Calculated properties

| compound | symmetry | system | experiment | method | remark | result |
|---|---|---|---|---|---|---|
| ScMnPt2 | No. 123 | ε_biax = -3.6% in the (001) plane, all other strains zero | - | WC | doubtful | magnetocrystalline anisotropy (positive for an easy axis) 0.507 meV/atom; magnetocrystalline anisotropy per volume (positive for an easy axis) 5.647 MJ/m³ |
| CdI2-type vanadium(IV) telluride | - | uniaxial strain ∥ [0001]: +1%, transverse dimensions constant | - | rev-vdW-DF2 | doubtful | magnetocrystalline anisotropy (positive for an easy axis) -0.209 meV/atom |
| Mo2FeB2 | P4/mbm | - | - | GGA-PBEsol | doubtful | magnetocrystalline anisotropy (positive for an easy axis) 0.014 meV/atom; magnetocrystalline anisotropy per volume (positive for an easy axis) 0.218 MJ/m³ |
| MnAu4CuGa2 | P4/mmm | - | - | GGA-PBEsol | not the ground state; doubtful | magnetocrystalline anisotropy (positive for an easy axis) 0.049 meV/atom; magnetocrystalline anisotropy per volume (positive for an easy axis) 0.504 MJ/m³ |
| L10 CoPt | - | - | magnetic anisotropy constant = 4.9 MJ/m³ | GGA-PBEsol | doubtful | magnetocrystalline anisotropy (positive for an easy axis) 0.673 meV/atom; magnetocrystalline anisotropy per volume (positive for an easy axis) 8.349 MJ/m³ |
| MnPt5 | No. 65 | - | - | GGA-PBEsol | doubtful | magnetocrystalline anisotropy (positive for an easy axis) -0.067 meV/atom; magnetocrystalline anisotropy per volume (positive for an easy axis) -0.729 MJ/m³ |
| Co3Ni5 | No. 123 | same cell size and shape as Co3Cu5 | - | DFT-LDA | doubtful | magnetocrystalline anisotropy (positive for an easy axis) 0.046 meV/atom; magnetocrystalline anisotropy per volume (positive for an easy axis) 0.696 MJ/m³ |
| CoPd3 | R-3m | at 15 GPa | Co0.25Pd0.75 (alloy, Fm-3m): magnetic anisotropy constant = 0.07 MJ/m³ (perpendicular film anisotropy Ku = MsHk/2, 50 nm sputtered film on MgO seed, nominal composition, approximate) | GGA-PBEsol | doubtful | magnetocrystalline anisotropy (positive for an easy axis) 0.177 meV/atom; magnetocrystalline anisotropy per volume (positive for an easy axis) 2.199 MJ/m³ |
| FeIr4In3 | No. 123 | -2.4% (001) biaxial strain | - | DFT-LDA | doubtful | magnetocrystalline anisotropy (positive for an easy axis) 0.688 meV/atom; magnetocrystalline anisotropy per volume (positive for an easy axis) 7.284 MJ/m³ |
| Co2PtPd | No. 123 | +1% uniaxial strain parallel to [001] | - | GGA-PBEsol | doubtful | magnetocrystalline anisotropy (positive for an easy axis) 0.372 meV/atom; magnetocrystalline anisotropy per volume (positive for an easy axis) 4.643 MJ/m³ |
| HfCoPdIn | No. 131 | - | - | GGA-PBEsol | - | magnetocrystalline anisotropy (positive for an easy axis) 0.034 meV/atom; magnetocrystalline anisotropy per volume (positive for an easy axis) 0.344 MJ/m³; orbital moment of the most magnetic element 0.066 μB |
| FePt | R-3m | - | FePt (P4/mmm): magnetic anisotropy constant = 6.6 MJ/m³ (298 K) | GGA-PBEsol | doubtful | magnetocrystalline anisotropy (positive for an easy axis) 0.462 meV/atom; magnetocrystalline anisotropy per volume (positive for an easy axis) 5.484 MJ/m³ |